We ran r2SCAN meta-GGA on In4N3As [P3m1, No. 156] and found that its cell parameter a is 3.689 angstrom, its c is 12.39 angstrom, its D_calc is 6.554 g/cm3 and its avg. NN distance r_NN is 2.222 angstrom.
When SnS2 [R-3m, No. 166] (on the lattice of ZrS2) is calculated with r²SCAN+rVV10 (remark: without LO-TO splitting), the top zone-centre optical mode is 341 1/cm. Experiment gives unstrained SnS2 (P-3m1) a highest zone-centre phonon of 339 cm⁻¹ (single crystal, room-temperature far-infrared reflectivity).
We ran PET-OMat-S (machine-learned potential) on Al2PBi [I-42d, No. 122] (+3% uniaxial strain along [001]) and found that its mean atomic volume is 26.4 Å3/atom.
When Pt5Al [P4/mmm, No. 123] is calculated with EAM (force field), the elastic stiffness constant C44 is 67.58 GPa, the ν (Hill average) is 0.384, the v_L (polycrystal) is 4.089 km s⁻¹, the S-wave velocity of the polycrystalline material is 1.772 km s⁻¹ and the θ_D from the mean sound velocity is 241.0 K.
We ran PET-OMAD-S (machine-learned potential) on A-La2O3 (remark: doubtful: it relaxed to a cell whose proportions differ from the given one's by over 8%) and found that its lowest zone-centre optic mode frequency (negative when imaginary) is 116.2 1/cm.
When CaCu2S2 [P-3m1, No. 164] is calculated with HSE06 hybrid DFT, the cell parameter a is 3.933 angstrom, the c is 6.520 angstrom, the D_calc is 4.396 g/cm3, the avg. NN distance r_NN is 2.484 angstrom and the mean bond length at the S site for 4-fold coordination is 2.402 angstrom. In the lab, CaCu2S2 (P-3m1) shows a = 3.94, c = 6.523 Å (single crystal, single-crystal X-ray diffraction).
We ran PET-MAD-S 1.6 (machine-learned potential) on CdMgSSe [P-4m2, No. 115] (remark: without LO-TO splitting) and found that its top zone-centre optical mode is 357 1/cm.
We ran r2SCAN meta-GGA on La2ZnTiO6 [R-3, No. 148] and found that its cell parameter a is 5.623 angstrom, its c is 13.46 angstrom, its D_calc is 6.585 g/cm3 and its avg. NN distance r_NN is 2.054 angstrom.
We ran vdW-DF2 on Cu2CdIn2Se3S2 [Cm] and found that its mean atomic volume is 27.0 Å3/atom.
We ran DFT-LDA on Ca2VO4 [Fd-3m, No. 227] (remark: doubtful: it includes the strain energy of another functional's geometry) and found that its enthalpy of formation is -2.92 eV atom⁻¹.
When Ag2Ni5 [I4/mmm, No. 139] is calculated with DFT (PBEsol), the D_calc is 9.923 g/cm3, the avg. NN distance r_NN is 2.473 angstrom, the cell parameter a is 2.623 angstrom, the c is 24.77 angstrom and the avg. 1NN shell distance (Ni site) is 2.561 angstrom.
When HfTi5W2Zn4 [I4/mmm] is calculated with HSEsol, the calculated VBM–CBM gap is 0.00 eV.